Calculated properties

Task: estimate the DFT (PBEsol) result for the point defect V_Ta⁰ in Si2TaTi (space group R-3m) (28-atom cell, from the pure elements).
Answer: E_f 1.79 eV

Q: What does PW91 give for GeHfO8Si2 (space group P2_1) (remark: doubtful: it includes the strain energy of another functional's geometry)?
A: The mixing energy relative to HfSiO4 and GeSiO4 in the P21 structure is 5.539 meV atom⁻¹.

Task: estimate the HSE06@PBE result for Al2GaInN4 (space group P-42m).
Answer: calculated largest E_g near the Fermi energy 3.095 eV and calculated HOMO-LUMO energy gap ΔE_HL 3.095 eV

Task: estimate the r2SCAN meta-GGA result for aluminum antimonide (AlSb).
Answer: atomic volume 29.6 Å3/atom
As measured, it has a volume of 28.86 Å³/atom (diffraction).

Task: estimate the PET-OMAD-S (machine-learned potential) result for the (10-10) surface plane of gallium nitride (GaN) (8.3 Å film).
Answer: surface energy per unit area 1.69 J/m²

Q: What does DFT (PBEsol) give for hcp lead (space group P6_3/mmc)?
A: The atomic volume is 29.9 Å3/atom.
In the lab, it shows a volume of 29.31 Å³/atom (diffraction).

Task: estimate the DFT (PBE) result for Br6MgPbSn (space group P312).
Answer: calculated bandgap energy 1.81 eV

Task: estimate the EAM (force field) result for Au3W (space group Fm-3m).
Answer: atomic volume 17.4 Å3/atom

Task: estimate the optB88-vdW result for the CaF2-type cobalt disilicide (111) surface (12.3 Å film) (remark: doubtful: it includes the strain energy of another functional's geometry).
Answer: surface energy per unit area 1.60 J/m²

Task: estimate the DFT (PBE) result for the AgLiMg2 (110) surface (space group Fm-3m) (4.7 Å film).
Answer: work function Φ 3.54 eV

Q: What does DFT (PBE) give for Al7BN8 (space group P3m1)?
A: The calculated bandgap energy is 3.79 eV.

Q: What does PET-OMat-S (machine-learned potential) give for Fe2NiPt (space group C2/m)?
A: The lowest zone-center optical phonon frequency (negative if imaginary) is 115.3 cm-1.

Task: estimate the PET-MAD-S 1.6 (machine-learned potential) result for the Pb2Se3Sn (11-20) surface (space group P-3m1) (4.3 Å film).
Answer: surface energy per unit area 0.20 J/m²

Q: What does DFT (PBEsol) give for CuMn2Sn (space group Ama2)?
A: The enthalpy of formation is 0.12 eV atom⁻¹.

Task: estimate the revPBE result for the (110) surface of LiAg2Ga (space group Fm-3m) (9.0 Å film) (remark: doubtful: it includes the strain energy of another functional's geometry).
Answer: surface energy per unit area 0.62 J/m²

Q: What does AM05 give for the point defect Pb_Bi in BiZn (space group Pbca) (12.5% Pb)?
A: The DOS near E_F (about ±0.4 eV) is 0.282 states/eV per atom.

Task: estimate the DFT (PBEsol) result for the NaSn2 (100) surface (space group Fmmm) (4.7 Å film).
Answer: mean nearest-neighbour distance 3.060 angstrom, slab thickness between the outermost nuclei 2.619 angstrom and shortest interatomic distance 2.882 angstrom

Task: estimate the DFT (PBE) result for the point defect B_S in Bi2Pt3S2 (space group I2_13) (1 in 8).
Answer: lattice parameter along the a axis 8.561 angstrom, doped-site bond distance d_avg, averaged over the 3 nearest neighbours 2.030 angstrom and relative change in volume per atom -0.096 %

Task: estimate the DFT (PBEsol) result for Hf2La4O12Zr (space group R-3).
Answer: atomic volume 13.5 Å3/atom

Q: What does MACE-MPA-0 (machine-learned potential) give for magnesium (Mg) (space group Cmcm)?
A: The atomic volume is 22.8 Å3/atom.
Measurements on Mg (P63/mmc) find a volume of 23.24 Å³/atom (diffraction).

Task: estimate the DFT (PBE) result for Cd2MgO2S2Zn (space group Amm2).
Answer: conduction-band effective mass 0.17 m0

Q: What does r2SCAN meta-GGA give for the (110) surface plane of lithium nitride hydride (Li4NH) (space group I4_1/a) (5.1 Å film)?
A: The surface energy per unit area is 0.88 J/m².

Task: estimate the PET-MAD-S 1.6 (machine-learned potential) result for Ga4Al2SbP2N3 (space group Pm).
Answer: atomic volume 16.2 Å3/atom

Q: What does vdW-DF-C09 give for SnGe2Si (space group Cm)?
A: The enthalpy of formation is 0.06 eV atom⁻¹.

Q: What does optB88-vdW give for the point defect Se_S⁰ in SSeSnZn (space group R3m) (28-atom cell, from the pure elements) (remark: doubtful: it includes the strain energy of another functional's geometry)?
A: The E_f is 0.48 eV.

Q: What does PET-OMat-S (machine-learned potential) give for the CoNiSi2 (001) surface (space group P2_1) (4.5 Å film)?
A: The surface energy per unit area is 1.27 J/m².

Task: estimate the SevenNet-0 (machine-learned potential) result for the CoNi2 (0001) surface (space group P-3m1) (12.0 Å film).
Answer: surface energy per unit area 1.59 J/m²

Task: estimate the DFT (PBEsol) result for the point defect Cu_Mg in B4MgSc (space group Pmmm) (1 in 4).
Answer: lattice parameter along the a axis 3.092 angstrom, length of lattice vector b 3.484 angstrom, cell length c 5.286 angstrom, doped-site bond distance d_avg, averaged over the 12 nearest neighbours 2.482 angstrom and relative change in volume per atom -1.562 %

Q: What does revPBE give for the AsBiGa2 (11-20) surface (space group R3m) (10.5 Å film) (remark: doubtful: it includes the strain energy of another functional's geometry)?
A: The surface energy per unit area is 0.22 J/m².

Q: What does PBE+D3(BJ) give for Bi2Te3 (space group R-3m)?
A: The lattice parameter along the a axis is 4.392 angstrom, the cell length c is 30.22 angstrom, the crystal density is 7.900 g/cc, the mean nearest-neighbour distance is 3.106 angstrom and the average spacing between neighboring layers is 10.07 angstrom.
Experiment gives Bi2Te3 (R-3m) a = 4.38, c = 30.45 Å (tetradymite, 298 K) and a density of 7.85 g/cm³ (rhombohedral).

Task: estimate the DFT (PBEsol) result for a slab cut parallel to the (100) plane of Ag3Ni2 (about 8 Å thick, with Au for the outermost Ag) (remark: doubtful).
Answer: DOS near E_F (about ±0.2 eV) 0.956 states/eV per atom and spin polarisation in the vicinity of the Fermi level -50.04 %

Task: estimate the PBE+D3(BJ) result for the point defect V_Mo⁰ (site 2 of 2) in Mo3S8W (space group Imm2) (24-atom cell).
Answer: average outward breathing displacement of the defect's nearest neighbours -0.006 angstrom and maximum host-atom displacement 0.051 angstrom